Simulation summary

At the r²SCAN (on a learned potential's structures, which DFT didn't relax again where its forces were small, with any size correction from that potential's own relaxations) level, WO3 [P21/c] (remark: here with no correction for the supercell's size) shows a migration barrier for O by vacancies in all three directions of 0.90 eV.
At the the study of adsorption in HSE06 (starting from r²SCAN's structures) level, a (001)-oriented CuTi2Sb3 surface [#115] shows an adsorption energy of H by HSE06 of -0.06 eV.
According to DFT (r2SCAN), Ba6Ca2Ru3TaO18 [P3m1] has a net moment of 0.0 μB/atom.
At the DD-RSH-CAM, as a correction to r²SCAN+rVV10 level, the (110) surface of zinc-blende GaSb [F-43m] shows an ionisation energy by DD-RSH-CAM of 4.70 eV and an electron affinity by DD-RSH-CAM of 3.59 eV. As measured, the (110) surface of GaSb (F-43m) has an ionisation energy of 4.91 eV ((110) face) and an electron affinity of 4.06 eV (single crystal, (110) face, photoelectric threshold minus gap).
At the r²SCAN+rVV10 level, Sb2TeS5 [#59] shows an exfoliation energy of 26.9 meV/Å² and an exfoliation energy without the dispersion term of 13.36 meV/Å².
At the DFT (r2SCAN) level, Zr2AlB6 [P6/mmm] shows an energy of formation of -0.7 eV/atom.
According to DFT (r2SCAN), VNb4Li3O12 [#1] has a volume of 11 Å³/atom.
According to DFT (r2SCAN), W17NbZn18N36 [#187] has a bulk modulus of 286 GPa.
According to DFT (r2SCAN), V2In2O7 [#227] has a volume of 11 Å³/atom.
According to DFT (r2SCAN), ZnBa2Si2O7 [#15] has a shear modulus of 36 GPa and a Young's modulus of 95 GPa.
At the DFT (r2SCAN) level, Cu2ZnSnTe2Se2 [C2] (remark: no self-trapped carrier was found) shows a hole self-trapping energy of 0.00 eV.
At the r²SCAN+U level, orthorhombic W3Y2O12 shows a shear modulus of 17 GPa and a Young's modulus of 44 GPa.
According to DFT (r2SCAN), CaMgAl [Imma] has a mean energy of a set of vacancies of 1.21 eV.
At the DFT (r2SCAN) level, Al2CaS4 [#70] shows a net moment of 0.0 μB/atom.
At the DFT (r2SCAN) level, VHf15Zn16O48 [#1] shows a volume of 12 Å³/atom.
At the DFT (r2SCAN) level, the point defect Vac_{Se}^0 in Be3ZnSe4 [#215] (Se-rich conditions) shows a defect formation energy of 4.3 eV.
According to DFT (r2SCAN), a dilute Mn impurity in Co4Fe5Ge [#12] has a heat of solution of Mn of -0.10 eV, a heat of solution of Mn at saturation of 0.39 eV and a change of volume by one atom of Mn of 0.8 Å³.
At the r²SCAN+rVV10 level, Sn16In31MoS16 [#3] shows a volume of 30 Å³/atom.
According to DFT (r2SCAN), HfMnB3 [Cmcm] has a volume of 9 Å³/atom.
At the r²SCAN+rVV10 level, a (110)-oriented GaLa3O6 surface [#36] shows a semilocal electron affinity of 0.72 eV and a semilocal ionisation energy of 5.12 eV.
According to r²SCANh, AgCrZrS4 [Imma] has an energy of formation of -1.2 eV/atom.
At the DFT (r2SCAN) level, BaSi6ON8 [#44] shows an energy of formation of -1.5 eV/atom.
At the DFT (r2SCAN) level, ScPr2Si2 [#127] shows a volume of 25 Å³/atom.
According to r²SCAN+rVV10, BaN2 [#15] has an energy of formation of -0.8 eV/atom. Measurements on it find a formation enthalpy of -172 kJ/mol.
At the DFT (r2SCAN) level, a (10-1)-oriented Sc6SbSe5 surface [#12] shows a surface energy of 0.5 J/m2.
At the DD-RSH-CAM with spin-orbit coupling level, In2ZnCu2S5 [#20] shows a calculated band gap of 2.0 eV.
According to r²SCAN+D4, GeTe [#63] has a barrier to sliding of 5.87 meV/Å².
According to the study of doping limits (r²SCAN+rVV10, against HSE06's band edges), orthorhombic Ca2Si has a n-type doping limit below the conduction-band bottom of -0.73 eV and a p-type doping limit above the valence-band top of -0.39 eV.
According to DFT (r2SCAN), Gd3Ni6Ga2 [Im-3m] has an energy of formation of -0.5 eV/atom.
According to r²SCAN+rVV10, BiPbAgTe3 [#44] has a density of 8.16 g/cm³, an energy above competing phases of 46 meV/atom, a cohesive energy of 2.97 eV/atom and a states at Fermi level of 0.06 per eV per atom.
At the DFT (r2SCAN) level, Mn7LaO12 [#204] shows a largest atomic moment of 3.41 μB, a magnetisation of 1.57 T, a size of the spin polarisation at Fermi level of 100 % and a lead of parallel spins over the best other order of 6 meV per magnetic atom. In the lab, Mn7LaO12 (C2/m) shows a net moment of 0.2 μB/atom (a remanent moment, at a low temperature, by magnetisation measurements, on a polycrystal). In the lab, Mn7LaO12 (monoclinic quadruple perovskite I2/m, C2/m) shows an ordered moment of 3.86 μB (for Mn, 1.5 K, neutron powder diffraction).
According to RPBE, the (101) surface of Ti2Ni2In [P42/mnm] has an adsorption energy of H by RPBE of -0.53 eV, an adsorption energy of OH by RPBE of -1.249 eV and an adsorption energy of H less that of OH by RPBE of 0.72 eV.